Calculated properties

| formula | space group | case | theory | remark | mean electron mass [electron masses] | lab value |
|---|---|---|---|---|---|---|
| SnMg4Se5 | R-3m, rhombohedral | - | HSE06 hybrid DFT | - | 0.27 | - |
| MoAsF6 | R-3 | - | MGGAC | - | 0.95 | - |
| TiPbSe3 | Amm2, orthorhombic | - | DFT (PBEsol) | doubtful | 1.07 | - |
| CHP5O3 | Cc, monoclinic | - | HSE06+D3 | - | 0.85 | - |
| ScSeCl | Pmmn | - | r2SCAN+D3(BJ) | - | 2.00 | - |
| C6H6Te6 | P21/c, monoclinic | - | rVV10 | - | 1.96 | - |
| BiMgRbCl6 | P312, trigonal | - | DFT (PBEsol) | - | 1.20 | - |
| Li4CaAs2 | R-3m, rhombohedral | - | HSE06 hybrid DFT | - | 0.38 | - |
| C3H3BrN2O3 | P21/m, monoclinic | +1% biaxial strain in the (001) plane, other dimensions held | HISS | - | 4.23 | - |
| 15R-ZnS | R3m | -0.75% uniaxial strain along [0001] | HSE06 hybrid DFT | - | 0.20 | unstrained ZnS (hexagonal (C6v)): electron mass = 0.28 m_e (single crystal) |
| ordered Cd0.5Zn0.5Se0.75Te0.25 | C2, monoclinic | +1% biaxial strain in the (001) plane | r2SCAN meta-GGA | - | 0.10 | - |
| wurtzite ZnO | P63mc | +0.75% shear strain between [11-20] and [1-100] | DFT-LDA | - | 0.15 | unstrained ZnO (P63mc): electron mass = 0.3 m_e |